Simulation summary

Formula, Space group, System, Theory, Remark, Result, lab value
trigonal silicon(IV) selenide, "P-3m1, no. 164", "+2.25% biaxial strain in the (0001) plane, other dimensions held", r2SCAN+rVV10, -, energy difference ΔE with respect to the unstrained lattice 13.07 meV per atom; direction-averaged in-plane stress σip (positive for tension) 4.184 GPa, -
rhombohedral BaGa2B2S7, "R32, no. 155", -, WC, -, E_form -0.7 eV atom⁻¹, -
tetragonal Rb2InBr4Cl, "I4mm, no. 107", -, DFT-LDA, -, computed minimum direct band gap 2.391 eV, -
Ag3AlB8, P6/mmm, -, DFT (PBEsol), without LO-TO splitting, highest-frequency Γ mode without LO–TO splitting 813 cm^-1, -
triclinic Mg4Pb4Te3SSe4, "P1, no. 1", -, r2SCAN meta-GGA, -, a-axis lattice constant 7.446 Å; cell length b 8.359 Å; lattice parameter c 8.373 Å; density 6.440 g/cc; mean nearest-neighbour (NN) spacing 2.837 Å, -
orthorhombic PbSn2Se2Te, "Cmc21, no. 36", -, DFT (PBEsol), -, V/N 29 Å3/atom, -
orthorhombic Ga2B4N3As3, "Amm2, no. 38", -, r2SCAN+D3(BJ), -, E_form 0.0 eV atom⁻¹, -
Sc6MgZnN2, R32, -, PET-OMat-S (machine-learned potential), doubtful, polycrystalline shear modulus in the Voigt-Reuss-Hill approximation 65.93 GPa; VRH-averaged elastic modulus E 160.2 GPa; C11 183.4 GPa; C12 50.14 GPa; C13 47.33 GPa; C33 185.5 GPa, -
chalcopyrite copper aluminium ditelluride, -, "+1.6% uniaxial strain along [100], other dimensions held", HSE06 hybrid DFT, -, computed energy band gap 2.1 eV, unstrained CuAlTe2 (I-42d): band gap 2.06 eV
cubic LiBa4Ta3O12, "Im-3m, no. 229", -, r2SCAN meta-GGA, -, V/N 14 Å3/atom, LiBa4Ta3O12 (P63mc): volume 13.91 Å³/atom (diffraction)
tetragonal La2Ni4ZnGa3, "P-4m2, no. 115", +2.4% uniaxial strain along [110], r2SCAN meta-GGA, -, mean density of states in a window of roughly ±0.2 eV centred on EF 0.761 states/eV per atom; uniaxial stress (tension positive) 0.026 GPa, -
monoclinic MnSbS2Br, "C2/m, no. 12", "-3% biaxial strain in the (001) plane, other dimensions held", HSEsol, -, net magnetization 1.0 μB per atom, -
SiGe, P-6m2, +0.75% biaxial strain in the (10-10) plane, TASK, -, electron band mass 0.32 m_0, -
fct CoPt, -, -, OFR2, -, net magnetization 1.1 μB per atom, net moment 1.2 μB/atom
rhombohedral YGe3O6H3, "R3m, no. 160", -, MACE-MPA-0 (machine-learned potential), -, C11 43.77 GPa; C12 41.81 GPa; C13 9.46 GPa; C33 30.45 GPa; C44 3.77 GPa, -
tetragonal AgCu2AsSe4, "P-42m, no. 111", -, r2SCAN meta-GGA, doubtful: it relaxed to a cell whose proportions differ from the given one's by over 8%, R(589 nm) 39.23 %; refractive index n (λ = 589 nm) 2.670; absorption index k at 589 nm 2.026; refractive index n (λ = 193 nm) 2.006; absorption index k at 193 nm 1.923, -
tetragonal SrB2S4, "I4/m, no. 87", -, rSCAN, -, electron band mass 0.46 m_0, -
rhombohedral Sr2IrNi, "R3m, no. 160", -, optB86b-vdW, -, mean density of states in a window of roughly ±0.2 eV centred on EF 1.339 states/eV per atom; avg. Fermi velocity vF 2.112 10⁵ m/s, -
trigonal Hf2TeSe6, "P-31m, no. 162", -, rev-vdW-DF2, without LO-TO splitting, highest-frequency Γ mode without LO–TO splitting 220 cm^-1, -
orthorhombic Hf2TiBi, "Cmcm, no. 63", -, PET-MAD-S 1.6 (machine-learned potential), -, polycrystalline shear modulus in the Voigt-Reuss-Hill approximation 28.78 GPa; VRH-averaged elastic modulus E 77.42 GPa; polycrystalline Poisson's ratio ν (Hill average) 0.345; polycrystalline longitudinal sound velocity 3.271 km s⁻¹; transverse wave speed cT in a polycrystalline solid 1.591 km s⁻¹; ΘD (elastic) 188.8 K, -
trigonal Ni2AgIn2, "P3m1, no. 156", -, PBEsol+DMFT, -, maximum dynamically screened moment of a d shell in the paramagnetic state 0.073 μB; maximum short-time (τ = 0) d-shell moment 0.960 μB; quasiparticle mass enhancement 1/Z 1.258, -
rhombohedral diantimony tritelluride, -, +2.4% shear strain between [11-20] and [1-100], GW (G0W0@HSE06), -, computed energy band gap 0.3 eV, "unstrained Sb2Te3 (tetradymite, R-3m): band gap 0.3 eV (298 K)"
monoclinic Mn4CoIr7, "C2, no. 5", -, PBEsol+DMFT, not the ground state, maximum dynamically screened moment of a d shell in the paramagnetic state 1.493 μB; maximum short-time (τ = 0) d-shell moment 2.503 μB; quasiparticle mass enhancement 1/Z 2.231, -
hexagonal Mg7Cd, "P-6m2, no. 187", -, HSE06 hybrid DFT, doubtful, mean density of states in a window of roughly ±0.2 eV centred on EF 0.304 states/eV per atom, -